lithium nickel oxide Li₂Ni₂O₃ [#166] by r2SCAN -> formation energy per atom -1.51 eV per atom
lithium titanium oxide Li₂TiO₃ [#36] by r2SCAN -> stabilization energy due to electron self-trapping 0.65 eV, electron polaron level depth (E_CBM − ε_pol) 1.71 eV, depth of the self-trapped electron level on Ti 1.71 eV
⅓ CH3 + ⅓ OH + ⅓ SiH3 on Si(111) at −1% strain by our DFT code (LDA) (remark: counted from the hydrogen-terminated face) -> surface stress change Δτ 0.200 N/m
Pt5Au [C2/m], (001) surface by PET-MAD (on structures that it relaxed, not DFT) -> MLIP activation barrier Ea for H₂O dissociation from the gas phase at MLIP-optimized geometries 0.36 eV, ΔE‡(H₂O* dissociation, MLIP//MLIP) 0.96 eV
Lu₂Hf intermetallic [#12], (20-1) slab by r2SCAN -> work function φ 3.75 eV
GaSe, doped with 10^17.55 cm⁻³ Cd, grown at 800 °C with anion share 1 by our DFT code (r2SCAN) -> log₁₀ of the free-hole density nh in cm⁻³ 17.14, log₁₀(compensating charge density/cm⁻³) 13.44, log10 of the solid solubility limit in atoms/cm³ 17.68, dopant chemical potential relative to saturation -0.0464 eV
beryllium-doped GaP with a dopant concentration of 10^17.23 cm⁻³, annealed at 550 °C after growth at 650 °C, an anion share of 0.57 and a hydrogen partial pressure of 10^−1 bar by VASP (PBEsol with hybrid band edges) -> log₁₀ of the free-hole density nh in cm⁻³ 17.20, log₁₀(compensating charge density/cm⁻³) 14.06, dopant chemical potential relative to saturation -0.433 eV
hafnium tin oxide HfSnO₃ [#148] by DD-r2SCANH with spin-orbit coupling -> energy by which the lowest direct gap exceeds the band gap with the DD-r2SCANH functional 0.99 eV
AcBeGe [P63/mmc] by r2SCAN+rVV10 -> formation energy per atom -0.61 eV per atom
CsAs₄O₆F [#12], (001) slab by r2SCAN+rVV10 -> semi-local DFT ionization potential (IP) 5.65 eV, semilocal electron affinity χ = E_vac − EC 2.15 eV
tetragonal YOF [P4/nmm] by r2SCAN -> formation energy per atom -4.19 eV per atom; vs experiment: YOF (R-3m): formation enthalpy = -1235 kJ/mol (powder, 298 K, oxide melt drop solution calorimetry)
KSc2F7 [Cmmm], (110) surface by r2SCAN -> ionisation energy 9.04 eV